Simulation summary

Q: What does DFT-LDA give for Sr2PtZn [R3m]?
A: The formation enthalpy is -0.58 eV per atom.

Task: estimate the MS-PBEl result for orthorhombic HfN4Ti3 [Pmmm] (remark: doubtful: it includes the strain energy of another functional's geometry).
Answer: formation enthalpy -1.66 eV per atom

Task: estimate the PET-MAD-S 1.6+D3(BJ) (machine-learned potential) result for ZnSnPAs [I212121].
Answer: formation enthalpy -0.26 eV per atom

Task: estimate the PET-OMAD-S+D3(BJ) (machine-learned potential) result for rhombohedral AsHSi [R3m] (remark: doubtful: it relaxed to a cell whose proportions differ from the given one's by over 8%).
Answer: formation enthalpy 0.03 eV per atom

Task: estimate the r2SCAN meta-GGA result for monoclinic C4HfMoTi2 [P2/m].
Answer: formation enthalpy -0.80 eV per atom

Q: What does DFT (PBEsol) give for tetragonal AuSbSn [P4/nmm]?
A: The formation enthalpy is 0.02 eV per atom.

Task: estimate the DFT (PBEsol) result for trigonal Dy2O2Se [P-3m1].
Answer: formation enthalpy -3.06 eV per atom

Task: estimate the HSE06 hybrid DFT result for TiMoCAs [P-6m2].
Answer: formation enthalpy -0.66 eV per atom

Q: What does DFT (PBEsol) give for orthorhombic Sc2Se3 [Immm]?
A: The formation enthalpy is -1.70 eV per atom.

Q: What does r2SCAN meta-GGA give for hexagonal ScTi5 [P-62m]?
A: The formation enthalpy is 0.03 eV per atom.

Q: What does DFT (PBEsol) give for tetragonal AgAl3Ba [I4mm]?
A: The formation enthalpy is -0.27 eV per atom.

Q: What does DFT (PBEsol) give for BaHfAs2 [P63/mmc]?
A: The formation enthalpy is -1.09 eV per atom.

Q: What does PET-OMAD-S (machine-learned potential) give for Pt2PdAu3 [P-3m1]?
A: The formation enthalpy is -0.02 eV per atom.

Task: estimate the HSE06 hybrid DFT result for orthorhombic BeHf [Cmcm] (remark: doubtful: it includes the strain energy of another functional's geometry).
Answer: formation enthalpy -0.09 eV per atom

Task: estimate the LAK result for orthorhombic Ga3In2N5 [Imm2] (remark: doubtful: it includes the strain energy of another functional's geometry).
Answer: formation enthalpy -0.43 eV per atom

Task: estimate the r2SCAN meta-GGA result for VPt2 [Cmcm].
Answer: formation enthalpy -0.54 eV per atom
Experiment gives VPt2 (Immm) a formation enthalpy of -111.6 kJ/mol (direct synthesis calorimetry at 1473 K).